Calculated properties

At the derived from ABINIT (r2SCAN) and from the RPA on formation and cohesion (on r2SCAN's orbitals) level, B2 YRh (space group No. 221) shows an unsigned error in the DFT E$_{form}$ relative to RPA of 0.008 eV atom⁻¹.
According to r2SCAN+DMFT at 600 K with a fixed double counting, paramagnetic, Fe$_{5}$Pt$_{4}$ (space group No. 139) has an E$_{g}$ (DMFT, paramagnetic) of 0.0 eV, a largest instantaneous local magnetic moment along one axis from DMFT of 2.64 μB and a max. long-lived local moment m$_{z}$ (DMFT, PM phase) of 2.25 μB.
According to r2SCAN meta-GGA, Zr$_{2}$TiC$_{2}$ (space group No. 12) has a calculated band gap E$_{g}$ of 0.00 eV.
At the r2SCAN meta-GGA level, MgZnO$_{2}$ (space group No. 156) shows an E$_{form}$ of -2.25 eV atom⁻¹.
At the r2SCAN meta-GGA level, a (11$\bar{2}$1) slab of NaBaAs (space group No. 189) (remark: may be polar) shows a γ$_{surf}$ of 0.59 J/m².
According to AFQMC on cohesion (with the RPA's size correction), Sr$_{2}$MgP$_{2}$ (space group No. 36) has a cohesive energy from auxiliary-field quantum Monte Carlo of 3.595 eV atom⁻¹ and a relative correlation contribution to the cohesive energy of 39 %.
At the HSE06 hybrid DFT level, Sr$_{3}$Sc$_{4}$O$_{9}$ (space group No. 155) shows a calculated E$_{g}$^dir of 5.13 eV.
According to r2SCAN meta-GGA, a (01$\bar{1}$) slab of Ti$_{2}$Ta$_{3}$W (space group No. 2) has an E$_{vac}$ − E$_{F}$ of 4.67 eV.
At the r2SCAN meta-GGA level, a (100) slab of Ti$_{5}$O$_{2}$ (space group No. 15) shows an E$_{vac}$ − E$_{F}$ of 3.15 eV.
According to HSE06 hybrid DFT, nickel(II) tungstate (NiWO$_{4}$) (space group No. 13) has a calculated E$_{g}$^dir of 4.20 eV, a crystallographic density D$_{x}$ of 7.94 g/cm^3 and an energy relative to competing phases of -46 meV/atom. Experimentally, NiWO4 (P2/c) has a smallest direct gap of 3.0 eV (nanostructure, UV-Vis-NIR absorbance).
At the r2SCAN+rVV10 level, Bi$_{2}$SeS$_{2}$ (space group No. 62) shows an elastic shear modulus of 12 GPa and an elastic modulus of 33 GPa.
According to PBEsol+DMFT at 600 K with a fixed double counting, Fe$_{2}$TiGa (space group No. 225) has a smaller of the magnetic-ion shares of the valence and conduction band edge states in DMFT, taken as 0 when no gap exists or a wide band sets it of 0.00 % and an average long-lived magnetic moment of the Fe atoms from DMFT of 0.59 μB.
At the r2SCAN+rVV10 level, BaSi$_{6}$N$_{8}$ (space group No. 44) shows an E$_{form}$ of -1.38 eV atom⁻¹.
According to derived from the RPA on formation and cohesion (on r2SCAN's orbitals), rutile germanium oxide has a ΔE$_{f}$ per O atom (RPA) of -2.83 eV.
At the r2SCAN+rVV10 level, γ-cuprous bromide shows an E$_{form}$ of -0.30 eV atom⁻¹. Experiment gives CuBr (F-43m) a formation enthalpy of -105 kJ/mol (single crystal, 298.15 K).
According to the RPA on the volume (on r2SCAN's orbitals), Mg$_{3}$(BO$_{3}$)(OH)$_{2}$F (space group No. 6) has a RPA equilibrium volume of 8.98 Å^3/atom.
At the HSE06 hybrid DFT level, Mg$_{4}$CdS$_{5}$ (space group No. 160) shows an atomic volume of 23.2 Å^3/atom.
At the the RPA on the spins' coupling (on r2SCAN+U's orbitals) level, MgFeCrO$_{4}$ (space group No. 74) shows an E$_{AFM}$ − E$_{FM}$ (RPA) of -33 meV per magnetic atom.
According to r2SCAN+rVV10, Sb$_{2}$TeI (space group No. 166) has an E$_{form}$ of -0.17 eV atom⁻¹.
At the r2SCAN meta-GGA level, Mg$_{2}$HgZnS$_{4}$ (space group No. 121) shows a bulk modulus B$_{0}$ of 63 GPa.
At the r2SCAN meta-GGA level, CaBPO5 (space group P3121) shows an atomic volume of 10.6 Å^3/atom. When it is measured, the volume is 10.65 Å³/atom (diffraction).
At the HSE06 hybrid DFT level, SnSb$_{2}$Te$_{3}$ (space group No. 164) shows a calculated band gap E$_{g}$ of 0.00 eV.
According to r2SCAN+U, Fe$_{2}$WO$_{6}$ (space group No. 136) has an elastic shear modulus of 101.3 GPa and an elastic modulus of 262 GPa.
At the HSE06 hybrid DFT level, Ba2MoO5 (space group P1) shows a net magnetization of 0.00 μB/atom.